Task: estimate the r2SCAN meta-GGA result for EuAl3 (space group P63/mmc) (remark: the magnetic order is undecided).
Answer: total magnetic moment per atom 0.60 Bohr magnetons per atom

Q: What does PET-MAD give for the (0001) surface of Ni12Ge4BTe7 (space group R3m)?
A: The E_ads(H2O, molecular) (MLIP energies and geometries) is -0.62 eV.

Q: What does HSE06 hybrid DFT give for Cu2BeSiSeS3 (space group Pc)?
A: The cell volume per atom is 17.6 Å3/atom.

Task: estimate the r²SCAN+rVV10 result for B1 SrS.
Answer: cell volume per atom 27.2 Å3/atom
In experiments on it, the volume is 27.14 Å³/atom (diffraction).

Q: What does HSE06 hybrid DFT give for Li3Cu3Zn2Al6SeS13 (space group P2)?
A: The formation energy is -1.12 eV per atom.

Task: estimate the r2SCAN meta-GGA result for GaZr4Sn3Te2Se2 (space group P21/m).
Answer: total magnetic moment per atom 0.00 Bohr magnetons per atom

Task: estimate the r²SCAN+U+rVV10 result for the (01-2) surface of LiCrF6 (space group P-1).
Answer: E_surf 0.17 J/m^2

Q: What does r2SCAN meta-GGA give for kagome Fe3Sn2?
A: The formation energy is 0.07 eV per atom.

Q: What does r2SCAN meta-GGA give for TiTa2W5Hg (space group P4/nmm)?
A: The cell volume per atom is 16.9 Å3/atom.

Q: What does HSE06 hybrid DFT give for Ba2YTaO6 (space group Fm-3m)?
A: The calculated electronic band gap is 4.98 eV.
Experiment gives it a band gap of 4.6 eV (powder, diffuse reflectance).

Task: estimate the r2SCAN meta-GGA result for the (001) surface of CsSc3Ru2Sn (space group P4/nmm).
Answer: E_surf 0.05 J/m^2

Q: What does r2SCAN meta-GGA give for LuCuSe2 (space group P63mc)?
A: The hydrogenic donor binding energy is 56.2 meV, the effective donor Bohr radius aD is 8.5 Å and the static relative permittivity εr screening a point charge is 14.8.